[DFT-r2SCAN] Cl6GeInRb (Pc, #7): calculated smallest valence-to-conduction band separation at the same k-point = 3.12 eV
[DFT-HSE06] orthorhombic AgInS2: calculated smallest valence-to-conduction band separation at the same k-point = 1.61 eV [measured: band gap = 2.01 eV (10 K, photoluminescence)]
[DFT-HSE06] Sc2S3 (R-3c): calculated smallest valence-to-conduction band separation at the same k-point = 2.81 eV [measured: Sc2S3 (Fddd): band gap = 2.8 eV]
[DFT-HSE06] AsMn2O5 (C2/c, #15): calculated smallest valence-to-conduction band separation at the same k-point = 2.02 eV
[DFT-HSE06] AgS2Tl (P2/c, #13): calculated smallest valence-to-conduction band separation at the same k-point = 1.84 eV, calculated E_gap with SO coupling = 1.38 eV [measured: AgS2Tl (phase not stated): band gap = 1.1 eV]
[DFT-HSE06] S3Se3Tm4 (I213, #199) (remark: 4f levels left out): calculated smallest valence-to-conduction band separation at the same k-point = 2.87 eV
[r2SCAN+rVV10] F2NNb (P21/c, #14): calculated smallest valence-to-conduction band separation at the same k-point = 2.17 eV
[DFT-HSE06] CdCs2Se3 (Cc, #9): calculated smallest valence-to-conduction band separation at the same k-point = 2.71 eV, calculated E_gap with SO coupling = 2.32 eV
[DFT-HSE06] MgS4Sc2 (Cm, #8): calculated smallest valence-to-conduction band separation at the same k-point = 1.95 eV [measured: MgS4Sc2 (Fd-3m): band gap = 3.0 eV (powder, 300 K, optical)]
[DFT-HSE06] 4H-Ge (P63/mmc): calculated smallest valence-to-conduction band separation at the same k-point = 0.57 eV
[r2SCAN+rVV10] O2SZn3 (Cc, #9): calculated smallest valence-to-conduction band separation at the same k-point = 1.40 eV
[DFT-HSE06] Ag2F4Sr (P4/mmm, #123): calculated smallest valence-to-conduction band separation at the same k-point = 2.53 eV, calculated E_gap with SO coupling = 2.33 eV
[DFT-HSE06] Ba4Fe4K2O17Sn3 (R32, #155): calculated smallest valence-to-conduction band separation at the same k-point = 2.86 eV, crystallographic density Dx = 4.93 g/cm3, energy relative to the most stable decomposition products = 61 meV per atom
[DFT-HSE06] Li5BeMn2N3S (Pc): calculated smallest valence-to-conduction band separation at the same k-point = 2.13 eV
[DFT-HSE06] ClCsO4 (P4/nbm, #125): calculated smallest valence-to-conduction band separation at the same k-point = 7.45 eV
[DFT-r2SCAN] SrSnC (P63/mmc): calculated smallest valence-to-conduction band separation at the same k-point = 1.13 eV